| Formula | Space group | Case | measured | Functional | Atomic volume [Å^3/atom] |
|---|---|---|---|---|---|
| zinc-blende ZnS | F-43m | +1% uniaxial strain along [001] | unstrained ZnS (F-43m): volume 19.78 Å³/atom (diffraction) | vdW-DF3-opt1 | 19.3 |
| Ge2SiSn5 | Cmm2 | -3% (001) biaxial strain | - | HSE06 | 30.4 |